DFT results

When zinc-blende ZnPo is calculated with r²SCAN, the lattice constant a is 6.324 Å. In the lab, ZnPo (F-43m) shows a = 6.309 Å (sphalerite, 298 K).
We ran vdW-DF3-opt1 on the (010) surface of CdSbO2Cl (P21/m) (12.0 Å film) and found that its ionization potential is 6.19 eV.
We ran optB86b-vdW on Pd6CdGa (P-6m2, No. 187) and found that its formation energy is -0.32 eV per atom.
We ran HSE12s on Pt2Cu4Al9 (R3) and found that its density of states within about 0.4 eV of the Fermi level is 0.192 states/eV per atom.
We ran LDA on the (111) surface of CmPd3 (Pm-3m, No. 221) (9.4 Å thin film) (remark: not the ground state) and found that its density of states within about 0.2 eV of the Fermi level is 0.391 states/eV per atom, its spin polarisation near the Fermi level is 17.23 % and its largest spin moment on one atom is 6.610 μB.
When Ca2RuSi2 (C2/m, No. 12) is calculated with GGA-PBEsol, the elastic Debye temperature is 409.2 K.
We ran PET-OMat-S+D3(BJ) (machine-learned potential) on BaBrI (P-62m, No. 189) and found that its volume is 36.8 Å³ per atom.
When RuOsTe4 (P2/m, No. 10) is calculated with SG4 (remark: doubtful: it includes the strain energy of another functional's geometry), the formation energy is -0.24 eV per atom.
When In5Al3PSb7 (Pm, No. 6) is calculated with GGA-PBEsol, the theoretical gap between filled and empty levels is 0.000 eV.
When SrV2O6 (C2/m, No. 12) is calculated with LDA, the volume is 12.3 Å³ per atom. Measurements on SrV2O6 (Pnma) find a volume of 12.49 Å³/atom (diffraction).
We ran r²SCAN on K3Au3As2 (R-3m, No. 166) and found that its lattice constant a is 6.141 Å and its lattice constant c is 20.32 Å.
We ran HSE06 on the (010) surface of SrPb4Se5 (Immm, No. 71) (9.2 Å thin film) and found that its theoretical smallest direct gap is 1.680 eV.